First-principles data

Crystal; Symmetry; System; lab value; Method; Remark; Result
Na3Bi; Fm-3m; (110) surface, 16.1 Å film; -; LDA; doubtful: it includes the strain energy of another functional's geometry; γ_surf 0.41 J/m2
BaSr2Nb3O9; P-3m1; -; -; PBEsol; -; formation enthalpy -2.96 eV atom⁻¹
ordered In1.5Al0.5O3; R3; neutral In-site vacancy (site 3 of 3), cell size N_atoms = 40; -; PBE; -; "mean outward displacement of first-shell atoms from the defect site 0.171 Å; maximum atomic displacement in the host lattice 0.213 Å"
GeBiSb3Te7; P3m1; neutral Te-site vacancy (site 6 of 7), relative to the pure elements, supercell of 36 atoms; -; LDA; doubtful: it includes the strain energy of another functional's geometry; formation energy E_f 2.24 eV
ZrN; -; (10-10)-oriented film, t ≈ 8 Å, outermost Zr atoms replaced with Mo; -; r²SCAN; -; magnetic moment per atom 0.18 μB/atom
Hf5SnC6; P-62m; -; -; PBEsol; doubtful: the cell and its end members may not have kept one structure; mixing enthalpy with respect to P63mc SnC and P63mc HfC 109.7 meV/atom
Zr2NbC2N; P-3m1; Ta atom occupying a Nb lattice site, site fraction 1/4; -; PBEsol; -; substitutional energy -0.16 eV
zincblende AlP; -; -; band gap = 2.45 eV (300 K, indirect); AM05; -; theoretical electronic band gap 1.50 eV
IrNiCuAl3; P4mm; neutral Al-on-Ir antisite, 24-atom cell; -; PBE; -; electronic density of states near the Fermi level (within about 0.4 eV) 0.291 states/eV per atom
Mg2ZnS3; I-4m2; -; -; PBEsol; -; maximum phonon frequency at Γ (simulation cell) 393.0 cm^-1
CaAgAs; P-62m; -; a = 7.204, c = 4.27 Å (hexagonal P-62m, powder XRD); PBEsol; -; "unit-cell parameter a 7.105 Å; length of lattice vector c 4.248 Å; calculated density 5.978 g/cm³; mean nearest-neighbor separation 2.797 Å; mean nearest-neighbour (NN) distance of arsenic for a coordination number of 9 2.885 Å"
half-Heusler MgCuSb; F-43m; -; a = 6.15 Å; PBEsol; -; unit-cell parameter a 6.166 Å